When ordered Ga$_{0.5}$Al$_{0.5}$As (#26) is calculated with PBEsol, the cell parameter a is 4.016 Å, the b lattice parameter is 6.938 Å, the c-axis length is 6.600 Å, the density ρ is 4.452 g/cm^3, the mean distance to the closest neighbouring atom is 2.457 Å and the minimum distance between any two atoms is 2.455 Å. We ran PBEsol on Ge$_{4}$Si$_{3}$ (#8) and found that its cell parameter a is 6.811 Å, its b lattice parameter is 3.933 Å and its c-axis length is 22.55 Å. We ran r2SCAN on Sn$_{3}$PtS$_{7}$Se (#160) and found that its cell parameter a is 7.435 Å and its c-axis length is 17.65 Å. We ran PBE on AuCu$_{3}$Sn$_{4}$ (#12) and found that its cell parameter a is 12.74 Å, its b lattice parameter is 4.271 Å and its c-axis length is 7.358 Å. When an indium-on-silicon substitution (site 1 of 3) in ordered Si$_{0.5}$Ge$_{0.5}$ (#44) (site fraction 1/15) is calculated with PBEsol, the cell parameter a is 3.963 Å, the b lattice parameter is 3.962 Å, the c-axis length is 16.69 Å, the average distance from the impurity site to the 4 nearest atoms is 2.560 Å and the change in average atomic volume is 1.827 %. We ran PBE on ordered Sn$_{0.2}$Si$_{0.8}$C (#160) and found that its cell parameter a is 3.192 Å and its c-axis length is 39.44 Å. We ran PBEsol on InGa3P2As2 (P1) and found that its cell parameter a is 3.995 Å, its b lattice parameter is 6.919 Å, its c-axis length is 6.940 Å, its density ρ is 4.917 g/cm^3, its mean distance to the closest neighbouring atom is 2.399 Å and its average bond length from In to its 4 closest atoms is 2.550 Å. When a sheet of Pb2SO is calculated with PBE, the cell parameter a is 4.595 Å, the mean distance to the closest neighbouring atom is 2.623 Å, the thickness between the outermost atoms is 2.532 Å, the average bond length from O to its 4 closest atoms is 2.623 Å and the average bond length from S to its 4 closest atoms is 2.623 Å. When F substituting for O in MgO (I4/mmm) (under -1.2% of biaxial strain in the (001) plane, 1 in 16) is calculated with PBE, the cell parameter a is 2.967 Å, the c-axis length is 4.386 Å, the average distance from the impurity site to the 6 nearest atoms is 2.221 Å and the change in average atomic volume is 2.433 %. When an oxygen-on-nitrogen substitution (site 6 of 6) in Hf$_{2}$TiNb$_{3}$N$_{6}$ (#156) (dopant: O, 4.17%) is calculated with PBE, the cell parameter a is 3.028 Å, the c-axis length is 16.49 Å, the average distance from the impurity site to the 6 nearest atoms is 2.286 Å and the change in average atomic volume is 0.143 %. When delafossite PdCoO$_{2}$ is calculated with PBE, the cell parameter a is 2.862 Å, the c-axis length is 17.90 Å, the density ρ is 7.746 g/cm^3, the mean distance to the closest neighbouring atom is 1.939 Å and the minimum distance between any two atoms is 1.911 Å. As measured, it has a = 2.831, c = 17.746 Å (delafossite 3R, hexagonal setting, powder X-ray diffraction). When PbRe$_{2}$O$_{6}$ (#166) is calculated with PBE, the cell parameter a is 10.61 Å and the c-axis length is 11.31 Å. Experiment gives it a = 10.37, c = 11.118 Å (rhombohedral phase I, 300 K, hexagonal setting, powder XRD). When FeCoB (#69) is calculated with PBEsol, the cell parameter a is 4.130 Å, the b lattice parameter is 6.944 Å, the c-axis length is 7.129 Å, the density ρ is 8.161 g/cm^3, the mean distance to the closest neighbouring atom is 2.105 Å and the minimum distance between any two atoms is 2.065 Å. We ran PBE on 2H-LiNbS$_{2}$ and found that its cell parameter a is 3.370 Å, its c-axis length is 12.94 Å, its density ρ is 4.277 g/cm^3, its mean distance to the closest neighbouring atom is 2.516 Å and its minimum distance between any two atoms is 2.502 Å. In experiments on LiNbS2 (P63/mmc), a = 3.331, c = 12.9 Å (diffraction). When ordered W$_{0.5}$Mo$_{0.5}$S$_{0.5}$Se$_{1.5}$ (#31) is calculated with PBE+D3(BJ), the cell parameter a is 3.247 Å, the b lattice parameter is 12.64 Å, the c-axis length is 5.618 Å, the density ρ is 7.905 g/cm^3, the mean distance to the closest neighbouring atom is 2.489 Å and the average bond length from Se to its 3 closest atoms is 2.531 Å. We ran PBE+D3(BJ) on Sb substituting for Sn in TiSnS3Se (P3m1) (1 in 4) and found that its cell parameter a is 3.578 Å, its c-axis length is 11.53 Å, its average distance from the impurity site to the 6 nearest atoms is 2.636 Å and its change in average atomic volume is -0.193 %. We ran PBEsol on a tellurium-on-chlorine substitution (5-fold site) in alpha-Cs$_{3}$Sb$_{2}$Cl$_{9}$ (#150) (site fraction 1/18) and found that its cell parameter a is 7.701 Å, its c-axis length is 9.226 Å, its average distance from the impurity site to the 2 nearest atoms is 2.862 Å and its change in average atomic volume is 3.062 %. We ran PBEsol on an arsenic-on-selenium substitution in Cd$_{2}$HgSeTe$_{2}$ (#156) (site fraction 1/4) and found that its cell parameter a is 4.495 Å, its c-axis length is 11.00 Å, its average distance from the impurity site to the 4 nearest atoms is 2.589 Å and its change in average atomic volume is -0.701 %. When rock-salt ZrN (Fm-3m) is calculated with PBE, the cell parameter a is 4.594 Å, the density ρ is 7.209 g/cm^3, the mean distance to the closest neighbouring atom is 2.297 Å and the average bond length from Zr to its 6 closest atoms is 2.297 Å. Measurements on it find a = 4.577 Å (fcc) and a density of 7.3 g/cm³ (B1, X-ray). When CdZn$_{2}$Te$_{3}$ (#156) is calculated with r2SCAN, the cell parameter a is 4.419 Å and the c-axis length is 10.90 Å. When Zr substituting for Nb in TaNbAsP (Imm2) (1 in 9) is calculated with PBEsol, the cell parameter a is 3.358 Å, the b lattice parameter is 3.404 Å, the c-axis length is 11.49 Å, the average distance from the impurity site to the 6 nearest atoms is 2.605 Å and the change in average atomic volume is 0.819 %. When C substituting for N in SrFeNO2 (P4/mmm) (25% C) is calculated with PBE, the cell parameter a is 4.002 Å, the c-axis length is 3.618 Å, the average distance from the impurity site to the 2 nearest atoms is 1.793 Å and the change in average atomic volume is 0.894 %. When an ultrathin sheet of TlF is calculated with PBE, the cell parameter a is 3.840 Å, the mean distance to the closest neighbouring atom is 2.482 Å, the thickness between the outermost atoms is 3.100 Å and the average bond length from F to its 5 closest atoms is 2.724 Å. When Hf2SSe3 (P3m1) (under -2% of biaxial strain in the (0001) plane) is calculated with PBE+D3(BJ), the cell parameter a is 3.612 Å and the c-axis length is 12.10 Å. We ran PBEsol on Lu substituting for Y in RbYF4 (R-3m) (1 in 4) and found that its cell parameter a is 3.967 Å, its c-axis length is 21.77 Å, its average distance from the impurity site to the 8 nearest atoms is 2.248 Å and its change in average atomic volume is -1.261 %. When F substituting for O (next to 1 Sn) in Pb2TiSnO6 (I4mm) (16.7% F) is calculated with PBE, the cell parameter a is 5.566 Å, the c-axis length is 10.52 Å, the avg. dopant–NN distance is 2.262 Å and the change in average atomic volume is 9.305 %. We ran PBEsol on a tin-on-aluminum substitution in NiAl (#166) (site fraction 1/16) and found that its cell parameter a is 2.724 Å, its c-axis length is 11.62 Å, its average distance from the impurity site to the 12 nearest atoms is 2.671 Å and its change in average atomic volume is 1.948 %. When a tin-on-indium substitution (next to 4 P) in ordered In$_{0.4}$Al$_{0.6}$P$_{0.8}$As$_{0.2}$ (#160) (site fraction 1/8) is calculated with r2SCAN, the cell parameter a is 4.019 Å, the c-axis length is 49.19 Å, the average distance from the impurity site to the 4 nearest atoms is 2.535 Å and the change in average atomic volume is -0.054 %. When AlS (P63mc) is calculated with r2SCAN+D3(BJ), the cell parameter a is 3.558 Å and the c-axis length is 31.71 Å. We ran PBEsol on a gallium-on-aluminum substitution in AlInO$_{3}$ (#194) (site fraction 1/8) and found that its cell parameter a is 3.264 Å, its c-axis length is 11.91 Å, its average distance from the impurity site to the 5 nearest atoms is 1.937 Å and its change in average atomic volume is 0.723 %. We ran PBEsol on a chlorine-on-sulfur substitution in kesterite Cu$_{2}$ZnSnS$_{4}$ (dopant: Cl, 6.25%) and found that its cell parameter a is 5.402 Å, its c-axis length is 10.85 Å, its average distance from the impurity site to the 4 nearest atoms is 2.578 Å and its change in average atomic volume is 1.470 %. We ran r2SCAN on ordered Sn$_{1.5}$Si$_{1.5}$Ge$_{2}$C (#25) and found that its cell parameter a is 3.794 Å, its b lattice parameter is 3.877 Å and its c-axis length is 16.35 Å.